{"formula": "Ba₃Sc₂ZrS₇O₂", "sg": "C2/m, monoclinic", "xc": "r2SCAN", "mean distance from O to its 2 nearest neighbours [Å]": 1.979, "mean distance from S to its 2 nearest neighbours [Å]": 2.585}
{"formula": "ZnHfO₃", "sg": "R3c, rhombohedral", "xc": "PBEsol+U", "mean electronic relative permittivity": 4.628, "long-wavelength refractive index (mean over directions)": 2.151, "birefringence (extraordinary less ordinary index)": -0.025}
{"formula": "Pb₂CdSnSe₄", "sg": "R-3m, rhombohedral", "xc": "PET-OMat-S (machine-learned potential)", "volume [Å³/atom]": 27.8}
{"formula": "TiRh₂Ni", "sg": "P4/mmm, tetragonal", "xc": "PBEsol", "elastic Debye temperature [K]": 504.9}
{"formula": "YZnPS", "sg": "R-3m, rhombohedral", "xc": "HSE06+D3(BJ)", "calculated smallest direct gap [eV]": 1.884, "hole mass (harmonic mean over directions) [m_e]": 0.524, "shear modulus (Hill average) [GPa]": 29.80, "Young's modulus (Hill average) [GPa]": 75.48, "elastic constant C11 [GPa]": 137.4, "elastic constant C12 [GPa]": 47.09}
{"formula": "CaAg₂GeS₄", "sg": "I222, orthorhombic", "case": "uniaxial strain ε = +1.5% along [100]", "xc": "AM05", "remark": "doubtful: the gap is so narrow that the bands may be crossed or inverted", "calculated band gap [eV]": 0.11}
{"formula": "Au₂In", "sg": "I4/mcm, tetragonal", "xc": "PBEsol", "lattice constant a [Å]": 5.504, "lattice constant c [Å]": 8.070, "density [g/cm³]": 13.82, "mean distance to the nearest neighbour [Å]": 2.782}
{"formula": "Ca2La2O2S3", "sg": "C2/m", "xc": "HSE06", "calculated smallest direct gap [eV]": 3.365}
{"formula": "rhombohedral BaTiO₃", "xc": "LDA", "mean electronic relative permittivity": 5.843, "long-wavelength refractive index (mean over directions)": 2.417, "birefringence (extraordinary less ordinary index)": -0.122, "expt.": "BaTiO3 (phase not stated): refractive index = 2.4 (single crystal, at 589 nm, described as isotropic); BaTiO3 (tetragonal perovskite, P4mm): electronic permittivity = 5.3 (single crystal, ellipsometry); BaTiO3 (tetragonal, P4mm): size of the birefringence = 0.055 (single crystal, at 589 nm, 298 K)"}
{"formula": "Ni2Ag3", "sg": "R-3m", "xc": "PET-OMat-S (machine-learned potential)", "elastic constant C44 [GPa]": 34.23, "Poisson's ratio (Hill average)": 0.347, "longitudinal speed of sound in a polycrystal [km/s]": 4.255, "transverse speed of sound in a polycrystal [km/s]": 2.061, "elastic Debye temperature [K]": 280.2}
{"formula": "SrN₃Br", "sg": "P2₁/m, monoclinic", "xc": "r2SCAN", "remark": "without LO-TO splitting", "highest zone-center phonon frequency [cm-1]": 2153}
{"formula": "Cs₅K₃S₂Se₂", "sg": "Cm, monoclinic", "xc": "RS-DDH", "calculated band gap [eV]": 3.81}
{"formula": "Pb₂Sn₂SSe₃", "sg": "Pmm2, orthorhombic", "case": "uniaxial strain ε = -1.5% along [010]", "xc": "r2SCAN", "longest distance from Se to its first shell of neighbours [Å]": 3.229, "mean transverse strain [%]": 0.141}
{"formula": "Mg₅SSe₄", "sg": "Immm, orthorhombic", "xc": "LDA", "calculated smallest direct gap [eV]": 1.656}
{"formula": "Al5N2Sb2P", "sg": "Cm", "xc": "HSE06", "remark": "doubtful: it includes the strain energy of another functional's geometry", "formation energy [eV/atom]": -0.50}
{"formula": "VPb₂I₆", "sg": "C2/m, monoclinic", "xc": "r2SCAN", "remark": "doubtful: it includes the strain energy of another functional's geometry", "formation energy [eV/atom]": -0.94}
{"formula": "Y3GaN", "sg": "Pm-3m", "case": "+1.6% uniaxial strain along [001]", "xc": "PBEsol", "phonon-limited resistivity at 300 K [μΩ cm]": 26.3}
{"formula": "CaAg₂S₂", "sg": "P-3m1, trigonal", "xc": "PBEsol", "density [g/cm³]": 5.362, "mean distance to the nearest neighbour [Å]": 2.633, "lattice constant a [Å]": 4.129, "lattice constant c [Å]": 6.712, "mean distance from the Ca site to its 6 nearest neighbours [Å]": 2.829}
{"formula": "Cu₃Ti", "sg": "Fm-3m, cubic", "xc": "OFR2", "volume [Å³/atom]": 12.5}
{"formula": "Ba₂SeH₂", "sg": "P-3m1, trigonal", "case": "under an applied pressure of 4 GPa", "xc": "LDA", "volume [Å³/atom]": 23.4}
{"formula": "Nb3Zn", "sg": "Pm-3n", "xc": "PET-OMat-S (machine-learned potential)", "remark": "without LO-TO splitting", "highest zone-center phonon frequency [cm-1]": 219}
{"formula": "ScIr2In", "sg": "P4/mmm", "xc": "r2SCAN", "phonon-limited resistivity at 300 K [μΩ cm]": 10.5}
{"formula": "MoFeCoPb", "sg": "F-43m, cubic", "xc": "HSE06", "net magnetic moment [μB/atom]": 1.24}
{"formula": "HgSc2Se2Te2", "sg": "C2", "case": "on the lattice of HgGa2Se2Te2", "xc": "PET-OMat-S (machine-learned potential)", "remark": "without LO-TO splitting", "highest zone-center phonon frequency [cm-1]": 291}